First-principles data

Crystal	Symmetry	Case	Functional	Remark	Result	measured
Ti₃Te₄	No. 12	-	r2SCAN	-	near-Fermi-level density of states (DOS, window half-width ≈ 0.2 eV) 0.698 states/eV per atom	-
VAu2	Cmcm	+3.6% biaxial strain in the (010) plane	HSE06	-	total magnetic moment per atom 0.00 μB per atom	-
Ni6In2Sn4BiSb	P1	-	PET-OMat-S (machine-learned potential)	without LO-TO splitting	highest Γ-point phonon frequency 221 cm⁻¹	-
K₂AlF₆	No. 164	P = 20 GPa	r2SCAN	-	atomic volume 10.5 Å3/atom	-
CdMg₅Se₆	No. 156	-	HSEsol	-	calculated band gap 2.64 eV	-
NaNbS₂	No. 187	(0001) in-plane biaxial strain of -2%	LDA	-	hole conductivity effective mass (directional harmonic mean) 0.686 m₀	-
wurtzite aluminum phosphide	No. 186	(0001) in-plane biaxial strain of -1.5%	PBEsol	without LO-TO splitting	highest Γ-point phonon frequency 446 cm⁻¹	-
C40 TiSi2	P6222	-	WC	-	near-Fermi-level density of states (DOS, window half-width ≈ 0.2 eV) 0.399 states/eV per atom	-
Ag₄Sn	No. 166	-	WC	-	near-Fermi-level density of states (DOS, window half-width ≈ 0.2 eV) 0.271 states/eV per atom	-
ZrAu₄	No. 87	(001) in-plane biaxial strain of +2%	EAM (force field)	-	atomic volume 18.8 Å3/atom	-
RbAuSe	No. 63	(001) in-plane biaxial strain of +1%	PBEsol	-	strain-induced change in total energy 0.492 meV atom⁻¹; average in-plane stress (σ_xx + σ_yy)/2 (tensile > 0) 0.264 GPa	-
strontium metatantalate	No. 123	-	TPSS	-	atomic volume 14.0 Å3/atom	SrTa2O6 (Pnma): volume = 13.12 Å³/atom (diffraction)
FeTi₂S₄	No. 227	-	PBEsol	-	total magnetic moment per atom 0.00 μB per atom	-
CoPt3	Pm-3m	spins up-up-down-down	PBEsol	-	near-Fermi-level density of states (DOS, window half-width ≈ 0.4 eV) 1.494 states/eV per atom; max. atomic spin moment m_s 1.964 μB; relative energy vs. the run started with all spins parallel 56.81 meV per Co atom	CoPt3 (Pm-3m): ordered moment = 1.64 μB (for Co, polarized neutron diffraction)
GeSnO3	R3m	-	HSE06	-	bulk modulus B_0 122 GPa	-
Zr3RhFe2Al3	P-62m	-	optB86b-vdW	-	near-Fermi-level density of states (DOS, window half-width ≈ 0.2 eV) 0.785 states/eV per atom	-